GGA-PBEsol run on Sb4SeS2Te3 (space group No. 8) finished: atomic volume = 28.1 Å³/atom
PBE+D3(BJ) run on Hf3S5Se (space group Cm) finished: calculated E_gap = 0.74 eV [experiment: Hf3S5Se (alloy, P-3m1): band gap = 1.73 eV (300 K, optical absorption edge)]
GGA-PBE run on LaSc3N4 (space group No. 65), neutral vacant N site (next to 2 La and 4 Sc), 32-atom supercell, elemental reference states finished: E_f = 2.05 eV
r²SCAN run on B2PAs (space group P-4m2), neutral B vacancy, 32-atom cell (remark: doubtful: the moment doesn't fit the electron count, so bands are partly filled on this k-mesh) finished: net spin magnetic moment per cell = 1.666 Bohr magnetons, largest single-site spin moment (m_max) = 0.168 Bohr magnetons
HSE06@PBE run on cubic perovskite CsCdF3 (space group Pm-3m) finished: calculated E_gap = 5.15 eV
PBEsol+D3(BJ) run on Al2GaP2As(010) (space group No. 44), 5.9 Å thick film finished: electron affinity = 5.06 eV
MACE-MPA-0 (machine-learned potential) run on HfSnO4(100) (space group No. 113), 9.7 Å thick film finished: γ_surf = 1.10 J/m^2
GGA-PBEsol run on Fe3Co (space group No. 123), Co-site Pd, 25% Pd doping finished: D(E) averaged from about 0.4 eV below to about 0.4 eV above EF = 0.716 states/eV per atom, spin polarization near EF = -26.87 %, net spin magnetic moment per cell = 36.88 Bohr magnetons, largest single-site spin moment (m_max) = 2.721 Bohr magnetons
GGA-PBEsol run on MgSc2Al(110) (space group No. 225), 7.3 Å thick film finished: D(E) averaged from about 0.2 eV below to about 0.2 eV above EF = 0.939 states/eV per atom
GGA-PBEsol run on GaAl5N6, (10-10) film, about 9 Å thick ({11-20} on the underlying hexagonal axes), with Sc for the outermost Al finished: calculated minimum direct energy gap = 2.144 eV
GGA-PBEsol run on Cd3ZnSeSTe2 (space group Cm) finished: directional harmonic mean hole mass ⟨1/mh*⟩⁻¹ = 0.158 m_0, Hill-averaged shear modulus GH = 16.97 GPa, Young's modulus (Voigt–Reuss–Hill average) = 45.77 GPa, ω_max(Γ) of the simulation cell = 257.4 cm^-1, ΔE_mix vs. Cmm2 Cd3ZnSe2Te2 and Cmm2 Cd3ZnS2Te2 = 0.831 meV atom⁻¹, Poisson's ratio (Hill) = 0.348
GGA-PBEsol run on tetragonal FeTe (space group P4/nmm), sheet, 2 layers finished: net magnetic moment μ = 1.03 μB per atom
WC run on β-Si3N4, neutral vacant N site (site 1 of 2), 28-atom host supercell (remark: doubtful) finished: net spin magnetic moment per cell = 0.482 Bohr magnetons, largest single-site spin moment (m_max) = 0.127 Bohr magnetons
GGA-PBEsol run on BiSb3SeTe5, two-dimensional crystal finished: valence band maximum below the vacuum level = 4.99 eV
LDA run on Zr2N(100) (space group No. 136), 8.1 Å thick film finished: D(E) averaged from about 0.2 eV below to about 0.2 eV above EF = 1.040 states/eV per atom
GGA-PBEsol run on corundum-type In2O3 (space group R-3c), (0001) surface, 4.9 Å film finished: valence band maximum below the vacuum level = 5.64 eV [experiment: In2O3 (Ia-3): ionisation energy = 8.15 eV]
PBE+D3(BJ) run on CrSiTe3 (space group No. 148), two-dimensional crystal, N = 2 layers finished: net magnetic moment μ = 0.60 μB per atom
PBE+D4 run on Li4NH (space group No. 88) finished: calculated minimum direct energy gap = 2.388 eV
SevenNet-l3i5 (machine-learned potential) run on HgZnSSe(11-20) (space group No. 156), 6.1 Å thick film finished: γ_surf = 0.20 J/m^2
PET-OMat-S (machine-learned potential) run on HfMoN2 (space group P-6m2), (11-20) surface, 8.9 Å film finished: γ_surf = 1.01 J/m^2
PET-OMAD-S (machine-learned potential) run on In6PSb5 (space group No. 164) (remark: without LO-TO splitting) finished: highest optical phonon frequency at Γ = 164 cm^-1
GGA-PBEsol run on CoPd(110) (space group No. 47), 4.2 Å thick film finished: γ_surf = 1.88 J/m^2
PBE0@PBE run on InGaO3 (space group No. 155), O-site N (next to 2 Ga and 2 In), 16.7% N doping finished: calculated E_gap (HOMO-LUMO) = 2.079 eV, net spin magnetic moment per cell = 1 Bohr magnetons, largest single-site spin moment (m_max) = 0.261 Bohr magnetons
GGA-PBE run on Mg2CdHgTe4(010) (space group No. 8), 9.3 Å thick film finished: calculated E_gap = 1.58 eV
GGA-PBEsol run on BeGeAs2 (space group No. 160) finished: D(E) averaged from about 0.4 eV below to about 0.4 eV above EF = 0.081 states/eV per atom
GGA-PBEsol run on NiCuAl (space group I4mm) finished: a = 2.909 Å, lattice parameter c = 8.275 Å, calculated density = 7.076 g/cm^3, ⟨dNN⟩ = 2.452 Å, minimum nearest-neighbour distance = 2.432 Å
r2SCAN+rVV10 run on 4H-PbI2 (space group No. 186), two-dimensional crystal, N = 2 layers finished: valence band maximum below the vacuum level = 6.55 eV
optB86b-vdW run on B-Ta2O5(001), 13.4 Å thick film finished: calculated minimum direct energy gap = 2.925 eV [experiment: bulk Ta2O5 (Amm2): band gap = 4.0 eV (powder, diffuse reflectance)]
r2SCAN+rVV10 run on Ga5As2Sb3, thin film exposing the (100) face, around 8 Å thick, {110} surface in the parent cubic setting, substitutional N on the outermost As sites finished: electron affinity = 3.95 eV
LDA run on chalcopyrite CuInTe2(110), 8.7 Å thick film finished: electron affinity = 4.04 eV
rev-vdW-DF2 run on MoSeTe (space group No. 156), two-dimensional crystal, N = 4 layers (remark: doubtful) finished: electron affinity = 5.19 eV
r2SCAN+rVV10 run on zinc-blende GaAs (space group F-43m), Zn substituting for Ga, 1 in 16 finished: calculated largest gap near EF = 1.052 eV, calculated E_gap (HOMO-LUMO) = 0.000 eV [experiment: undoped GaAs (sphalerite, F-43m): band gap = 1.42 eV (298 K)]